## Sr$_3$HfTi$_2$O$_9$ in Cmmm, No. 65
PBEsol results
calculated minimum direct energy gap: 2.489 eV

## wurtzite BP in P63mc, +1% biaxial strain in the (0001) plane
PBE results
volume per atom: 12.0 Å^3/atom
observed: unstrained BP (F-43m): volume = 11.68 Å³/atom (diffraction)